crystal, space group, system, functional, remark, top zone-centre optical mode [cm^-1], experiment
Ti3Sn2S5Se5, "P3m1, no. 156", -, rVV10, without LO-TO splitting, 327, -
rutile-type zirconium(IV) oxide, -, under 8 GPa pressure, DFT (r2SCAN), without LO-TO splitting, 820, "ZrO2 (monoclinic, P21/c) at ambient pressure: highest zone-centre phonon = 753 cm⁻¹ (powder, Raman spectroscopy)"
K2NaZnF6, "I4/m, no. 87", -, DFT (PBEsol), without LO-TO splitting, 463, -
FeGe2, I4/mcm, +0.8% biaxial strain in the (110) plane, DFT (PBEsol), without LO-TO splitting, 300, -
Ti3NbCN3, Pmm2, -, SevenNet-l3i5 (machine-learned potential), without LO-TO splitting, 651, -
InPd2Ga, "Cmcm, no. 63", -, PET-OMat-S (machine-learned potential), without LO-TO splitting, 188, -
In2AlN2As, P3m1, -, DFT (r2SCAN), without LO-TO splitting, 731, -
BeHg4S3Te2, "R3m, no. 160", -, DFT (PBEsol), without LO-TO splitting, 456, -